Computed values

Compound & Symmetry & Case & Theory & Result & observed \\
\hline
Ni$_2$Mo$_3$O$_8$ & P6$_3$mc & - & HSE & computed bandgap 2.85 eV & band gap = 1.7 eV (polar hexagonal A2Mo3O8 (kamiokite type), single crystal, optical transmittance) \\
LaCoC & P4$_2$/mmc & double counting: fixed, bands: r2scan, kelvin: 600 & r²SCAN+DMFT at 600 K with a fixed double counting & magnetic-ion share of the DMFT DOS at the gap edge where that share is smaller (0 if gapless or if a wide band sets the gap) 0.00 % & - \\